Calculated properties

HSE06 predicts that CuAg2Sn4 (C2/m) has a density of states within about 0.2 eV of the Fermi level of 0.332 states/eV per atom.
OFR2 gives TiOsFeAl (F-43m) a density of states within about 0.2 eV of the Fermi level of 0.782 states/eV per atom, a mean Fermi velocity of 2.667 10⁵ m/s, a spin polarisation near the Fermi level of -64.56 % and a largest spin moment on one atom of 0.949 μB.
GGA-PBEsol predicts that Y2NiSnO6 (P4/mmm, no. 123) has a density of 6.322 g/cm³, a mean distance to the nearest neighbour of 2.047 Å, a lattice constant a of 3.873 Å, a lattice constant c of 7.900 Å and a mean distance from the Y site to its 12 nearest neighbours of 2.770 Å.
BLYP predicts that LaRuIrAsP (C222, no. 21) (remark: doubtful: it includes the strain energy of another functional's geometry) has an energy relative to the C2221 order of 8.833 meV/atom.
GGA-PBEsol predicts that Cr2WCo5 (Cmmm, no. 65) has a transverse speed of sound in a polycrystal of 3.558 km/s and an elastic Debye temperature of 532.5 K.
r²SCAN predicts that YPdSi (P63/mmc, no. 194) (remark: doubtful: it relaxed to a cell whose proportions differ from the given one's by over 8%) has an elastic constant C33 of 105.4 GPa, an elastic constant C44 of 44.81 GPa, a Poisson's ratio (Hill average) of 0.336, a longitudinal speed of sound in a polycrystal of 5.096 km/s, a transverse speed of sound in a polycrystal of 2.533 km/s and an elastic Debye temperature of 311.7 K.
r²SCAN gives Cs2RbCoO6 (Fm-3m, no. 225) (remark: doubtful) a volume of 19 Å³ per atom.
HSE06 gives Ni7AuSn8 (P-3m1, no. 164) a bulk modulus of 121 GPa.
HSE06 gives Na2CdBr4 (Cmmm, no. 65) an onset of strong absorption (10 per μm) of 5.298 eV, a reflectance at 589 nm of 7.709 %, a refractive index at 589 nm of 1.769, an extinction coefficient at 589 nm of 0.000, a refractive index at 193 nm of 2.112 and an extinction coefficient at 193 nm of 0.511.
r²SCAN gives SiO2 (silica) (Fd-3m, no. 227) a volume of 17 Å³ per atom. In the lab, it shows a volume of 15.04 Å³/atom (diffraction).
LDA predicts that PdNb2S6 (C2/m) has a theoretical band gap of 0.0 eV.
WC predicts that RhPtCuAl3 (Pmm2, no. 25) has a density of states within about 0.2 eV of the Fermi level of 0.519 states/eV per atom.
LAK predicts that Mo3W3Si2 (R32, no. 155) has a density of states within about 0.2 eV of the Fermi level of 0.421 states/eV per atom.
HISS gives AgMnTiSe4 (Imma, no. 74) a net moment of 0.0 μB per atom.
PET-OMat-S (machine-learned potential) gives Zr4NiGa (P4/mcc, no. 124) (at 9 GPa) a volume of 18 Å³ per atom.
LDA predicts that Al4NP2As (Pmm2, no. 25) has an energy of formation of -0.7 eV per atom.